Calculated properties

With PET-OMat-S (machine-learned potential), we obtain for Al6B2N2AsP5 [P1] a Voigt–Reuss–Hill shear modulus of 58.26 GPa, a polycrystalline Young's modulus (Hill) of 146.1 GPa, a highest zone-center phonon frequency of the computed cell of 728.9 1/cm, an E_mix (ref. Al3BNP3 and Al3BNAs3, both Cm) of -19.73 meV per atom, a Poisson's ratio from the Hill-averaged bulk and shear moduli of 0.254 and a longitudinal acoustic velocity (polycrystalline average) of 7.872 km/s.

With DFT (r2SCAN), we obtain for double perovskite WCoBa2O6 a net magnetization of 0.30 μ_B/atom. Measurements on it find a saturation moment per atom of 0.21 μB (in a saturating field, 1.6 K, pulsed-field magnetization).

With DFT (r2SCAN), we obtain for the Ru2YbGe2 (1 0 0) surface [I4/mmm] (4.2 Å thick layer) (remark: doubtful: the average over energy may be far from the value at the Fermi level itself, and can even change the other way) a N(E) within ~0.2 eV of EF of 2.003 states/eV per atom.

Calculations on the Ni2Sc2Si (1 0 0) surface [Immm] (3.9 Å thick layer) with DFT-PBEsol yield a WF of 3.87 eV.

Calculations on a neutral Se vacancy (site 6 of 7) in Mo2V2Se7Te [Cm] (24-atom cell) with vdW-DF2 yield a N(E) within ~0.4 eV of EF of 0.340 states/eV per atom, a net magnetic moment of the simulation cell (spin only) of 0.003 μB and a largest on-site spin moment of 0.004 μB.

Calculations on hafnium incorporated on the titanium sublattice in Pd2Ti [I4/mmm] (on 1 of 9 sublattice sites) with DFT-PBEsol yield an energy of substitution of -0.43 eV.

Calculations on the (100) surface of Ti2RuCoSi2 [Pmn21] (7.6 Å film) with hybrid DFT (HSE06) yield a WF of 4.39 eV.

With DFT (LDA), we obtain for magnesium incorporated on the cobalt sublattice in CoTiSi [P-62m] (on 1 of 9 sublattice sites) (remark: doubtful: it includes the strain energy of another functional's geometry) an energy of substitution of 1.96 eV.

With hybrid DFT (HSE06), we obtain for lanthanum incorporated on the strontium sublattice in Rh2SrAs2 [P21/c] (on 1 of 8 sublattice sites) (remark: doubtful: it includes the strain energy of another functional's geometry) an energy of substitution of -0.51 eV.

Calculations on chlorine incorporated on the oxygen sublattice (next to 1 Ni and 2 W) in monoclinic nickel tungstate (on 1 of 16 sublattice sites) with DFT-PBEsol (remark: not the ground state) yield a net magnetic moment of the simulation cell (spin only) of 7 μB and a largest on-site spin moment of 1.444 μB.

With DFT-PBEsol, we obtain for the Nb2Hf2CN2 (1 0 0) surface [Imm2] (8.8 Å thick layer) a specific surface energy of 1.86 J m-2.

Calculations on La4Ni3Pb4 [R3] with HISS yield a N(E) within ~0.4 eV of EF of 0.473 states/eV per atom.

Calculations on Zr2NiCu3Si4 [P-4m2] with DFT (r2SCAN) yield an a-axis lattice constant of 3.745 Å and a cell length c of 10.01 Å.

With hybrid DFT (HSE06), we obtain for Ga2LaAg3O6 [C2/m] a cell volume per atom of 14.0 Å3/atom.

Calculations on a neutral missing nitrogen atom in In2Ni6N [Fm-3m] (36-atom cell, chemical potentials of the pure elements) with mBEEF (remark: doubtful: it includes the strain energy of another functional's geometry) yield a formation energy E_f of 0.34 eV.

Calculations on the NiCoRu2Ge4 (0 1 0) surface [Cm] (9.3 Å thick layer) with vdW-DF-cx yield a WF of 4.72 eV.